AlCu2Ni2 [I4/mmm] (biaxially strained by -2% in the (001) plane) was studied in OFR2, where its mean density of states in a window of roughly ±0.2 eV centred on EF equals 0.411 states/eV per atom. Li2RbCsS2 [P4mm] was studied in Hartree-Fock (remark: doubtful: the cell isn't fully relaxed; without LO-TO splitting), where its highest phonon wavenumber at q = 0 (without LO–TO splitting) equals 384 1/cm. TiHf2GeC4 [P3m1] was studied in DFT-PBEsol (remark: doubtful: two programs disagree under PBEsol), where its harmonic average of the effective mass of holes over crystal directions equals 1.343 m_0. SrSi2 [P4/nmm] was studied in DFT (LDA), where its atomic volume equals 22.3 Å³/atom. Measurements on SrSi2 (P4332) find a volume of 23.26 Å³/atom (diffraction).